Crystal	Symmetry	System	Theory	Remark	Result	experimental value
Hf0.75Sn0.25O2	P2_1/c, monoclinic	randomly mixed alloy	r²SCAN	-	mean first-shell distance R for Hf–O pairs 2.15 Å; mean first-shell distance R for Sn–O pairs 2.16 Å	-
Sr6Y2Ga4O15	C2, monoclinic	point defect Li_Sr, site 2a at 0 0 0, in the growth that favours it most	r2SCAN with HSE06 band edges	further charges may be stable	formation energy ΔEf with the Fermi level at the center of the bandgap 0.53 eV	-
BaSi7N10	Pc, monoclinic	point defect Pr_Ba	r2SCAN with HSE06 band edges	-	unpaired electron count excluding 4f shells at charge +1 0.00; unpaired electron count excluding 4f shells at charge 0 1; unpaired electron count excluding 4f shells at charge -1 0.00; unpaired electron count excluding 4f shells at charge -2 1; unpaired electron count excluding 4f shells at charge -3 0.00	-
K3BAs2	C2/c	Fe on K's site, site 8f at 0.2 0.45 0.98	DD-RSH-CAM	-	(+/0) charge transition level above the VBM 1.89 eV; (+/0) charge transition level below the CBM 0.91 eV	-
2H-molybdenum ditelluride	-	-	r2SCAN+rVV10	-	ΔHf -0.31 eV per atom	MoTe2 (P21/m): formation enthalpy = -84 kJ/mol (powder, 298.15 K, quoted from O'Hare and Hope)
Ba3Co10O17	R-3m	neutral O vacancy, site 9e at 0.5 0 0, O-rich	r2SCAN+U	-	ΔEf 1.00 eV	-
Ca3Al2Si3O12	Ia-3d	N on O's site, in the growth that favours it most	r2SCAN with HSE06 band edges	-	formation energy at the VBM for charge state +3 -0.30 eV; formation energy at the VBM for charge state +2 -0.45 eV; formation energy at the VBM for charge state +1 0.59 eV; formation energy at the VBM for charge state 0 2.28 eV; formation energy at the VBM for charge state -1 5.53 eV	-
Cu2ZnSi0.875Sn0.125S4	Pmn21	random alloy	r²SCAN	-	mean first-shell distance R for Si–S pairs 2.15 Å; mean first-shell distance R for Sn–S pairs 2.40 Å	-